DFT results

With PBE+D3(BJ), we obtain for Bi5SbSe4Te5 in No. 8 ((001) plane strained biaxially by -2.4%) a volume of 30.3 Å³ per atom. Calculations on TaW3S2Se6 in No. 6 (+1.5% axial strain in the [001] direction) with PBE+D3(BJ) yield a volume of 19.7 Å³ per atom. In the lab, BaTiO3 (R3m) shows a volume of 12.84 Å³/atom (diffraction). With LDA, we obtain for rhombohedral BaTiO3 a volume of 12.3 Å³ per atom. In the lab, LaScO3 (Pnma) shows a volume of 13.31 Å³/atom (diffraction). With GGA-PBEsol, we obtain for LaScO3 in No. 156 a volume of 13.6 Å³ per atom. Calculations on Ag5PBr2 in No. 166 with GGA-PBEsol yield a volume of 21.6 Å³ per atom. With GGA-PBEsol, we obtain for PtPdNi2Ge4 in No. 6 (-0.75% axial strain in the [010] direction) a volume of 14.6 Å³ per atom. Calculations on Zn3InGaO6 in No. 160 ((0001) plane strained biaxially by +1.2%) with LDA yield a volume of 11.6 Å³ per atom. With PET-OMAD-S (machine-learned potential), we obtain for Cd3Mg3SSe5 in No. 156 a volume of 26.5 Å³ per atom.